| Formula | Space group | Theory | Remark | Result | experimental value |
|---|---|---|---|---|---|
| CoRhF<sub>6</sub> | R-3 | PBEsol | - | electronic DOS in a window of about ±0.2 eV centered on the Fermi energy 0.660 states/eV per atom; DOS spin polarization near E<sub>F</sub> -89.64 %; G<sub>VRH</sub> 35.13 GPa; E<sub>Hill</sub> 82.33 GPa; elastic stiffness coefficient c<sub>11</sub> 77.55 GPa; elastic stiffness coefficient c<sub>12</sub> -1.78 GPa | - |
| LuSc<sub>2</sub>In<sub>2</sub>N<sub>5</sub> | Imm2 | r2SCAN | without LO-TO splitting | highest optical phonon frequency at Γ 612 cm-1 | - |
| fluorite-type CoSi2 | Fm-3m | rVV10 | - | mean atomic volume 13 A^3/atom | volume 12.87 Å³/atom (diffraction) |
| Hg2Al | Cmmm | HSE06 | - | calculated E<sub>gap</sub> 0.0 eV | - |
| Y<sub>2</sub>IrAgC | P4/mmm | PBEsol | - | lowest ω<sub>opt</sub>(Γ) (< 0 if imaginary) 32.66 cm-1 | - |
| BeCd3Te4 | I-42m | HSE06 | - | calculated E<sub>gap</sub> 2.0 eV | - |
| NbBiO<sub>5</sub> | P4/n | PBEsol | - | ΔE<sub>f</sub> -1.6 eV/atom | - |
| Pd2InAl2 | C2/m | r2SCAN | - | electronic DOS in a window of about ±0.4 eV centered on the Fermi energy 0.254 states/eV per atom; ω<sub>max</sub>(Γ) of the simulation cell 328.9 cm-1 | - |